| Crystal | Space group | System | Functional | Remark | Result | lab value |
|---|---|---|---|---|---|---|
| (11-20)-oriented Co6PdNi surface | P3m1 | 5.0 Å thick layer | HSEsol | doubtful: the run may have ended in a false, metastable or unconverged electronic or spin state | magnetization M 1.62 μ_B/atom | - |
| Fe5Pt4Pd | P2/m | Al_Fe (next to 4 Fe, 2 Pd and 6 Pt), 1 out of 20 | r2SCAN | - | lattice parameter a 4.591 Å; b 2.753 Å; c-axis length 11.06 Å; average nearest-neighbor distance at the 12-coordinate dopant site 2.705 Å; relative change in volume per atom 0.249 % | - |
| (11-20)-oriented Ge3Si2C surface | P3m1 | 7.3 Å thick layer | HSE06 | doubtful: it includes the strain energy of another functional's geometry | surface formation energy 0.63 J m-2 | - |
| Cu9Al2Ge | P4/mmm | Ge_Cu^0 (site 2 of 4), 48 atoms per supercell, pure elements as reference | MACE-MPA-0 (machine-learned potential) | - | formation energy E_f 0.68 eV | - |
| (100)-oriented Mn2Fe5 surface | P-1 | 8.7 Å thick layer | GAM | - | calculated energy gap 0.00 eV | - |
| (100)-oriented Mg3S2Se surface | Immm | 9.3 Å thick layer | MS-PBEl | - | conduction band minimum below the vacuum level 3.20 eV | - |
| SrRhNiGa2 | I-4m2 | (100) surface, 4.1 Å film | vdW-DF3-opt2 | - | WF 3.72 eV | - |
| Sr2CaPt6PdB2 | P-1 | Pt_B^0, 36-atom supercell | r2SCAN | - | mean outward displacement of first-shell atoms from the defect site 0.322 Å; maximum host-atom displacement 0.461 Å | - |
| WSeTe | Pmmn | sheet, 2 layers | LDA | - | ionization energy 4.88 eV | - |
| CuCrO2 | Cmcm | - | PBEsol | - | largest single-site spin moment (m_max) 2.394 μ_B | CuCrO2 (R-3m): ordered moment = 2.8 μB (for Cr, give or take 0.2, the largest moment of an elliptical helix, at 5 K, by neutron diffraction, on a single crystal) |
| Zr2TaS5Te | Cm | - | r2SCAN+D3(BJ) | - | avg. distance from S to its 3 NNs 2.527 Å | - |
| US2O9 | P-1 | P_O (site 1 of 9), 1 out of 18 | r2SCAN0 | - | calculated HOMO-LUMO energy gap ΔEHL 3.297 eV; total spin magnetic moment of the cell 1 μ_B; largest single-site spin moment (m_max) 0.314 μ_B | - |
| (001)-oriented Pt3AgCu8 surface | C2/m | 12.8 Å thick layer | r2SCAN+rVV10 | doubtful: the cells may differ in a second way, such as a distortion that only some of them made, so their differences needn't come from the stated change | WF 4.93 eV | - |
| InBi | P4/nmm | - | r2SCAN | - | electronic DOS in a window of about ±0.4 eV centered on the Fermi energy 0.312 states/eV per atom | - |
| Ba4IrCuZn2 | P-6m2 | - | PBEsol | - | electronic DOS in a window of about ±0.2 eV centered on the Fermi energy 0.675 states/eV per atom; VRH shear modulus G 7.02 GPa; modulus of elasticity (Hill average) 18.80 GPa; second-order elastic constant C11 47.03 GPa; second-order elastic constant C12 27.24 GPa; second-order elastic constant C13 7.03 GPa | - |
| RhPt3 | Pm-3m | - | PET-MAD-S 1.6 (machine-learned potential) | - | E_form -0.04 eV/atom | - |